DFT results

When monoclinic Na2Ga2O2SSe in Pm is calculated with MACE-MPA-0 (machine-learned potential), the cell volume per atom is 19.8 Å^3/atom.
Experiment gives unstrained MgTe (P63mc) a volume of 33.00 Å³/atom (diffraction). We ran PBEsol on MgTe in F-43m (+2% uniaxial strain along [001]) and found that its cell volume per atom is 33.5 Å^3/atom.